Q: What does r2SCAN give for the Hf-Zr-Ga compound HfZr₄Ga [P4/mmm]?
A: The phonon-limited resistivity at 300 K is 56.9 μΩ cm.

Q: What does PBEsol give for Nb₂Ti₂CN₃ [P2/m] (on the lattice of Nb2Mo2CN3)?
A: The phonon-limited resistivity at 300 K is 40.4 μΩ cm.

Task: estimate the r2SCAN result for the titanium molybdenum nitride TiMoN [P31m].
Answer: phonon-limited resistivity at 300 K 50.4 μΩ cm

Q: What does r2SCAN give for the scandium aluminum germanide ScAlGe [P-62m]?
A: The phonon-limited resistivity at 300 K is 98.2 μΩ cm.

When ScS (Fm-3m) is measured, the resistivity is 20 μΩ cm (300 K).
Task: estimate the r2SCAN result for the scandium sulfide ScS [P-6m2] (remark: doubtful).
Answer: phonon-limited resistivity at 300 K 83.0 μΩ cm

Q: What does PBEsol give for the yttrium platinum telluride YPt₅Te [P4/mmm]?
A: The phonon-limited resistivity at 300 K is 29.4 μΩ cm.

Q: What does r2SCAN give for the Hf-Pt-Cu compound Hf₄PtCu [P4/mmm]?
A: The phonon-limited resistivity at 300 K is 38.8 μΩ cm.

Q: What does r2SCAN give for the Ru-Ni compound Ru₅Ni [P-6m2] (on the lattice of Ru5Pt)?
A: The phonon-limited resistivity at 300 K is 14.0 μΩ cm.

Q: What does r2SCAN give for TaZr₃C₂N₂ [Cmmm]?
A: The phonon-limited resistivity at 300 K is 19.3 μΩ cm.

Experimentally, Ti0.8Mo0.2 (alloy, Im-3m) has a resistivity of 118 μΩ cm (298 K).
Q: What does r2SCAN give for the Ti-Mo compound Ti₄Mo [C2/m] (remark: doubtful)?
A: The phonon-limited resistivity at 300 K is 80.2 μΩ cm.

Task: estimate the r2SCAN result for NbW₂CN₂ [Amm2].
Answer: phonon-limited resistivity at 300 K 28.6 μΩ cm

Task: estimate the PBEsol result for the titanium molybdenum aluminum carbide Ti₂MoAlC₂ [P3m1].
Answer: phonon-limited resistivity at 300 K 40.3 μΩ cm

Task: estimate the PBEsol result for the Mo-Al compound Mo₂Al [Cmcm].
Answer: phonon-limited resistivity at 300 K 18.8 μΩ cm

Q: What does PBEsol give for the Zr-Ag-Ga compound Zr₂AgGa [P4/mmm]?
A: The phonon-limited resistivity at 300 K is 26.9 μΩ cm.

Q: What does r2SCAN give for the Hf-Rh-Pd compound HfRh₂Pd [P4/mmm]?
A: The phonon-limited resistivity at 300 K is 13.4 μΩ cm.

Task: estimate the r2SCAN result for W3Ag [Immm].
Answer: phonon-limited resistivity at 300 K 29.4 μΩ cm